DFT results

Calculations on the (010) facet of La2MnNiO6 (space group P21/c, No. 14) (t_film = 10.8 Å) with HSE06 yield a calculated VBM–CBM gap of 2.45 eV. In the lab, bulk La2MnNiO6 (P21/c) shows a band gap of 1.4 eV.
Calculations on the (100) facet of Rb4IrO4 (space group I4/m, No. 87) (t_film = 12.2 Å) with HSE06 (remark: not the ground state) yield a largest single-site spin moment (m_max) of 1.443 μB.